compound, symmetry, case, functional, remark, result, measured
H2NiO2, P-3m1, "2D sheet, 4 ML", rev-vdW-DF2, -, maximum local spin moment 1.587 μB, -
ordered Hf0.5Ti0.5SSe, Pm, -, r2SCAN+rVV10, "doubtful: the average over energy may be far from the value at the Fermi level itself, and can even change the other way", DOS near E_F (about ±0.4 eV) 0.100 states/eV per atom, -
GePdPtSi, Pmc21, -, DFT-PBEsol, -, lowest Γ-point phonon frequency excluding acoustic modes (imaginary reported as negative) 49.55 cm⁻¹, -
CdI2-type germanium diiodide, -, "magnesium replacing germanium, 1/9 substitution", mBJ, -, calculated maximum gap around the Fermi energy 2.527 eV; calculated HOMO-LUMO gap 2.527 eV, undoped GeI2 (P-3m1): band gap 2.59 eV (optical measurement)
LaAlO3 (lanthanum aluminate), I4/mcm, "(100) face, 8.1 Å thick film", PBE+D3(BJ), -, ionization potential (IP) 6.1 eV, -
ordered Zr0.5Ti0.5C, R-3m, "(11-20) face, 6.4 Å thick film", DFT-PBEsol, -, E_surf 3.4 J/m2, -
ordered Mg0.25Zn0.75O, P3m1, "neutral oxygen self-interstitial, 32 atoms/cell", DFT (LDA), -, maximum change in position of a host atom 0.849 Å, -
CdS2SeZn2, P3m1, "neutral missing sulfur atom (next to 1 Cd and 3 Zn), 24 atoms/cell", PBE0@PBE, -, calculated maximum gap around the Fermi energy 2.503 eV; calculated HOMO-LUMO gap 2.503 eV, -
AlN (aluminum nitride), -, "(11-20) face, 11.0 Å thick film", DFT-PBEsol, -, CBM depth below vacuum 2.9 eV, "AlN (wurtzite, P63mc): electron affinity 1.9 eV (298 K)"
Al2GaN6Sc3, C2/m, -, DFT-PBEsol, -, hole eff. mass (directional harmonic avg.) 0.271 m₀; G_VRH 162.2 GPa; modulus of elasticity (Hill average) 390.0 GPa; highest Gamma-point phonon wavenumber of the calculated cell 669.0 cm⁻¹; mixing energy relative to ScAlN2 and ScGaN2 in the P4/mmm structure -0.275 meV atom⁻¹, -
S2Se2TaW, P3m1, "niobium replacing tantalum (next to 3 S and 3 Se), 1/6 substitution", PET-OMat-S (machine-learned potential), doubtful: it includes the strain energy of another functional's geometry, substitution energy 0.0 eV, -
SnGe2ZnO4, Pmm2, -, HSE06@PBE, -, calculated E_g 2.0 eV, -
La3Pt2, R-3, -, DFT-r2SCAN, -, E_f -1.1 eV/atom, -
Ga3Pt5, Cmmm, "neutral missing platinum atom (next to 6 Ga and 6 Pt), supercell size: 32 atoms, chemical potential limit: Ga-rich", DFT-r2SCAN, -, formation enthalpy 0.2 eV, -
omega-phase titanium, -, "(0001) face, 12.1 Å thick film", DFT-PBEsol, -, work function Φ 3.4 eV, Ti (P63/mmc): work function 4.6 eV ((0001) face)
GaAlPAs, Pmm2, "neutral As-on-P antisite, 32-atom cell, from the pure elements", SevenNet-l3i5 (machine-learned potential), -, formation enthalpy 0.2 eV, -